Calculated properties

maricite NaMnPO4 in Pnma, -1.5% biaxial strain in the (100) plane
functional: DFT (r2SCAN)
remark: not the ground state
lattice constant a: 10.66 Å
lattice constant b: 6.236 Å
lattice constant c: 4.904 Å
density: 3.522 g/cm³
mean distance to the nearest neighbour: 1.734 Å
shortest distance from P to its first shell of neighbours: 1.526 Å
measured: NaMnPO4 (Pnma): a = 9.088, b = 6.904, c = 5.113 Å (diffraction, on the paper's own axes); unstrained NaMnPO4 (natrophilite, Pnma): density = 3.41 g/cm³ (natural mineral)

SrBiS₂F in P4/nmm
functional: PBE+D3(BJ)
lattice constant a: 4.022 Å
lattice constant c: 13.93 Å
density: 5.598 g/cm³
mean distance to the nearest neighbour: 2.564 Å
measured: a = 4.079, c = 13.814 Å (tetragonal LaOBiS2-type, powder, 300 K, synchrotron X-ray PDF refinement)

CaScGa8 in C2/m
functional: DFT (PBEsol)
lattice constant a: 11.43 Å
lattice constant b: 4.529 Å
lattice constant c: 7.921 Å
density: 5.578 g/cm³
mean distance to the nearest neighbour: 2.614 Å
β of the conventional cell: 111.0 °

ZrTiO4 in Cmmm, -1.6% biaxial strain in the (100) plane
functional: DFT (PBE)
lattice constant a: 6.758 Å
lattice constant b: 6.671 Å
lattice constant c: 3.083 Å
density: 4.853 g/cm³
mean distance to the nearest neighbour: 1.998 Å
shortest distance from O to its first shell of neighbours: 1.980 Å
measured: unstrained ZrTiO4 (orthorhombic, Pbcn): density = 5.15 g/cm³ (theoretical density from unit cell)